At the GGA-PBEsol level, lonsdaleite Si (+2.4% axial strain along [11̄00] at fixed cross-section) shows a lowest optical phonon frequency at Γ (imaginary shown as negative) of 95.03 1/cm. According to GGA-PBE, magnesium zinc telluride (Mg₅ZnTe₆) in No. 157 (constrained to the ZnCd₅Te₆ lattice) has a direction-averaged hole mass mh (harmonic mean) of 0.405 mₑ. At the PBE+U level, magnesium cobalt iridium oxide (Mg₂Co₂Ir₂O₉) in No. 165 shows a largest atomic spin magnetic moment of 2.440 Bohr magnetons. According to GGA-PBEsol, O₂Si in No. 33 (under uniaxial strain of +1.2% in the [010] direction) has a cell parameter a of 5.104 Å, a cell parameter along the b axis of 7.153 Å, a c-axis length of 5.064 Å, a mass per unit volume of 2.159 g/cm³, an average nearest-neighbor distance of 1.620 Å and a shortest bond length from O to its first coordination sphere of 1.619 Å. As measured, unstrained O2Si (amorphous, fused quartz) has a density of 2200 kg/m³ (298 K). At the PET-OMAD-S (machine-learned potential) level, Ag3As in Pm-3m shows an atomic volume of 17.0 Å3/atom. According to LDA, SeTeW in No. 164 (remark: doubtful: it includes the strain energy of another functional's geometry) has an enthalpy of formation of -0.33 eV atom⁻¹. At the MACE-MPA-0 (machine-learned potential) level, strontium tantalum oxide (SrTaO₃) in No. 221 (constrained to the BaTaO₃ lattice) shows a longitudinal sound velocity vl (polycrystalline) of 5.383 km s⁻¹, a vt (polycrystal) of 2.804 km s⁻¹ and a Debye temperature from elastic wave velocities of 386.4 K. According to GGA-PBE, ReMoO6 in P4/mmm (on the lattice of CrMoO6) has a density of electronic states g(E) within roughly 0.2 eV on either side of the Fermi level of 0.151 states/eV per atom. According to PET-OMat-S (machine-learned potential), PtCd₂ intermetallic in No. 225 has a K0 of 82 GPa. According to GGA-PBEsol, Pd3Ni3GeSi2 in P-6 (-3% biaxial strain in the (0001) plane, other dimensions held) has an average nearest-neighbor distance of 2.319 Å, a shortest bond length from Ni to its first coordination sphere of 2.276 Å and a longest Ni–neighbour distance in the first coordination sphere of 2.292 Å. According to LDA, molybdenum aluminum nitride (Mo₂AlN₃) in No. 71 (under 8 GPa pressure) has a density of electronic states g(E) within roughly 0.2 eV on either side of the Fermi level of 0.284 states/eV per atom. According to r2SCAN+rVV10, L10 AuCu in No. 123 has an atomic volume of 14.4 Å3/atom. Experiment gives AuCu (P4/mmm) a volume of 14.39 Å³/atom (diffraction).